Compound  Space group  System  Theory  Remark  Result  observed
rhombohedral CdHgZn2S4  R3m  uniaxial [11-20] strain of -4.5%  HSE06  -  calculated VBM–CBM gap 1.50 eV  -
Ti2NbSn  P4/mmm  -  optB88-vdW  -  near-Fermi-level density of states (DOS, window half-width ≈ 0.2 eV) 0.758 states/eV per atom; average band velocity magnitude at E_F 3.468 10⁵ m/s  -
Sr2IBr3  P-4m2  -  PBEsol  -  electron effective mass 0.29 m₀  -
CuPt7Ge2  Cm  -  SevenNet-0 (machine-learned potential)  -  G_Hill 22.55 GPa; Young's modulus (Voigt–Reuss–Hill average) 64.75 GPa; Poisson's ratio (Voigt–Reuss–Hill average) 0.436; longitudinal sound velocity v_l (polycrystalline) 3.537 km s⁻¹; isotropic aggregate V_S 1.191 km s⁻¹; Debye temperature (elastic) 158.6 K  -
hexagonal SrTe (strontium telluride)  P63/mmc  uniaxial [11-20] strain of -1.2%  r²SCAN  -  volume per atom 38.0 Å³/atom  -
cubic CuInGe  F-43m  -  r²SCAN  -  near-Fermi-level density of states (DOS, window half-width ≈ 0.2 eV) 0.226 states/eV per atom; average band velocity magnitude at E_F 9.185 10⁵ m/s  -
BaCuAgSnGe  Imm2  -  r²SCAN  doubtful: the cell is unstable against strain in DFT  G_Hill 27.05 GPa; Young's modulus (Voigt–Reuss–Hill average) 70.86 GPa; Poisson's ratio (Voigt–Reuss–Hill average) 0.310; longitudinal sound velocity v_l (polycrystalline) 3.728 km s⁻¹; isotropic aggregate V_S 1.957 km s⁻¹; Debye temperature (elastic) 227.5 K  -
Co4GaAlSn2  Pmmm  -  WC  -  near-Fermi-level density of states (DOS, window half-width ≈ 0.2 eV) 0.413 states/eV per atom; spin polarization around the Fermi energy 11.34 %; largest local magnetic moment (spin contribution) 0.650 μ_B  -
GaAl2PAs2  I-4m2  -  PET-MAD-S 1.6 (machine-learned potential)  -  E_form -0.59 eV/atom  -
monoclinic In3PAsSb  Cm  -  mBJ  -  calculated lowest direct band-gap energy E_dir 0.476 eV  -
tetragonal LiBeAs  P4/nmm  (100) biaxial strain, ε = +1.5%  GW (G₀W₀@PBE)  -  calculated VBM–CBM gap 1.57 eV  -
MgCdHg2S4  P3m1  on the lattice of MgCdHg2Se4  r²SCAN  -  mean nearest-neighbour distance 2.631 Å; mean distance d_avg of the 4 nearest atoms from the S site 2.648 Å  -
orthorhombic MnPt5  Cmmm  (010) biaxial strain, ε = +1%  r²SCAN+rVV10  -  net magnetic moment μ 0.87 μB/atom  -
W2InSi3  P4mm  -  SCAN  -  volume per atom 14.9 Å³/atom  -
tetragonal LaTiO  P4/nmm  -  rVV10  -  near-Fermi-level density of states (DOS, window half-width ≈ 0.2 eV) 1.134 states/eV per atom; spin polarization around the Fermi energy -30.00 %; G_Hill 48.50 GPa; Young's modulus (Voigt–Reuss–Hill average) 126.1 GPa; C11 159.5 GPa; C12 105.8 GPa  -
cotunnite hafnium oxide  -  uniaxial [010] strain of -2%  rMGGAC  -  calculated lowest direct band-gap energy E_dir 3.808 eV  unstrained HfO2 (monoclinic, P21/c): smallest direct gap = 5.61 eV (powder, 300 K, diffuse reflectance)
PbGe2Br6  C2/m  -  r²SCAN+rVV10  -  unit-cell parameter a 17.26 Å; cell length b 4.107 Å; lattice constant c 8.083 Å; crystal density 4.895 g/cm3; mean nearest-neighbour distance 2.823 Å; β (conventional cell) 99.86 degrees  -
rhombohedral Ga2NP  R3m  (0001) biaxial strain, ε = -3%  r²SCAN  -  unit-cell parameter a 3.418 Å; lattice constant c 35.28 Å; crystal density 5.146 g/cm3; mean nearest-neighbour distance 2.065 Å; minimum first-shell distance around P 2.224 Å; longest P–neighbour distance in the first coordination sphere 2.348 Å  -
Ba2Mg2AlGa5  C222  -  PBEsol  doubtful: it relaxed to a cell whose proportions differ from the given one's by over 8%  volume per atom 23.1 Å³/atom  -
ZrNbSe4  P2/m  -  r²SCAN+rVV10  -  E_form -1.23 eV/atom  -
monoclinic La3Fe6SiGe2  C2/m  -  r²SCAN  -  crystal density 6.617 g/cm3; mean nearest-neighbour distance 2.516 Å; unit-cell parameter a 7.232 Å; cell length b 12.53 Å; lattice constant c 5.663 Å; β (conventional cell) 115.2 degrees  -
In4AlSb5  I-4m2  +0.75% shear strain between [110] and [001]  r²SCAN  -  mean nearest-neighbour distance 2.790 Å; minimum first-shell distance around In 2.824 Å; longest In–neighbour distance in the first coordination sphere 2.837 Å  -
rhombohedral SnBi2Se2Te2  R3m  (0001) biaxial strain, ε = -0.8%  optB86b-vdW  -  volume per atom 31.0 Å³/atom  -
orthorhombic MgCd2Te3  Cmc21  -  optB86b-vdW  -  volume per atom 34.7 Å³/atom  -
orthorhombic Ba5Sb4  Cmce  -  PET-OMAD-S (machine-learned potential)  -  E_form -1.05 eV/atom  -
monoclinic CsC2O2  C2/m  -  PBEsol  -  volume per atom 18.7 Å³/atom  -
orthorhombic CsAg2I3  Immm  -  PBEsol  doubtful  electron effective mass 0.23 m₀  -
tetragonal Si5C3Ge2  I-4m2  -  PET-OMAD-S (machine-learned potential)  without LO-TO splitting  ω_max(Γ) 722 cm^-1  -
rhombohedral VSn2S3Se3  R3  -  LDA  -  near-Fermi-level density of states (DOS, window half-width ≈ 0.2 eV) 0.309 states/eV per atom  -
rhombohedral ordered InAs0.8Sb0.2  R3m  uniaxial [11-20] strain of -1.5%  r²SCAN  -  calculated VBM–CBM gap 0.00 eV  -
trigonal Fe2Co  P-3m1  (0001) biaxial strain, ε = +3%  r²SCAN  without LO-TO splitting  ω_max(Γ) 303 cm^-1  -
orthorhombic V3Mn6Al2Ga  Immm  -  r²SCAN  doubtful  E_form -0.36 eV/atom  -